First-principles data

r2SCAN run on Yb₂AlTaO₆ (space group P2₁/c, no. 14) finished: optical dielectric constant calculated with r2SCAN = 9.69
r2SCAN run on Li2Al2W3TeO16 (space group P2) finished: optical dielectric constant calculated with r2SCAN = 4.33
r2SCAN run on Ca₄MgTe₅ (space group R-3m, no. 166) finished: optical dielectric constant calculated with r2SCAN = 6.20
r2SCAN run on MgO (space group Fm-3m, no. 225) finished: optical dielectric constant calculated with r2SCAN = 3.00 [experimental value: electronic permittivity = 2.94 (rocksalt)]
r2SCAN run on SrPb₂TeSe₂ (space group P-3m1, no. 164) finished: optical dielectric constant calculated with r2SCAN = 10.39
r2SCAN run on NaNdSe₂ (space group R-3m, no. 166) finished: optical dielectric constant calculated with r2SCAN = 5.64
r2SCAN run on 2H-SnS₂ finished: optical dielectric constant calculated with r2SCAN = 6.72 [experimental value: electronic permittivity = 7.6 (in the basal plane)]
r2SCAN run on Ga13BiAs12 (space group R3) finished: optical dielectric constant calculated with r2SCAN = 12.64
r2SCAN run on W2TeSe3 (space group P-6m2) finished: optical dielectric constant calculated with r2SCAN = 12.77
r2SCAN run on Ba₂SiS₄ (space group P2₁/m, no. 11) finished: optical dielectric constant calculated with r2SCAN = 4.53
r2SCAN run on K₃VO₄ (space group P2₁3, no. 198) finished: optical dielectric constant calculated with r2SCAN = 2.68
r2SCAN run on LaAg2AlS4 (space group I222) finished: optical dielectric constant calculated with r2SCAN = 7.26
r2SCAN run on Li₃VO₄ (space group I-42m, no. 121) finished: optical dielectric constant calculated with r2SCAN = 3.08
r2SCAN run on Cs₃Cu₂Cl₅ (space group Pnma, no. 62) finished: optical dielectric constant calculated with r2SCAN = 2.78
r2SCAN run on AlTaO₄ (space group C2/m, no. 12) finished: optical dielectric constant calculated with r2SCAN = 3.65
r2SCAN run on Zn₄In₂O₇ (space group P6₃/mmc, no. 194) finished: optical dielectric constant calculated with r2SCAN = 4.46
r2SCAN run on B₃ON₂F (space group Pnma, no. 62) finished: optical dielectric constant calculated with r2SCAN = 2.90
r2SCAN run on spinel ZnGa₂O₄ finished: optical dielectric constant calculated with r2SCAN = 3.83 [experimental value: electronic permittivity = 3.78 (single crystal, infrared ellipsometry)]
r2SCAN run on Ba₂IF₃ (space group P4/nmm, no. 129) finished: optical dielectric constant calculated with r2SCAN = 2.91
r2SCAN run on Cd₂AlTaO₆ (space group R-3, no. 148) finished: optical dielectric constant calculated with r2SCAN = 4.64
r2SCAN run on KInH₄ (space group Pnma, no. 62) finished: optical dielectric constant calculated with r2SCAN = 2.86
r2SCAN run on V₂O₅ (space group C2/m, no. 12) finished: optical dielectric constant calculated with r2SCAN = 4.64 [experimental value: V2O5 (Pmmn): electronic permittivity = 4]
r2SCAN run on Li₂Ba₂SrCaSi₂N₆ (space group C2/c, no. 15) finished: optical dielectric constant calculated with r2SCAN = 5.18
r2SCAN run on CuZnBeAlTe₄ (space group I-4, no. 82) finished: optical dielectric constant calculated with r2SCAN = 7.94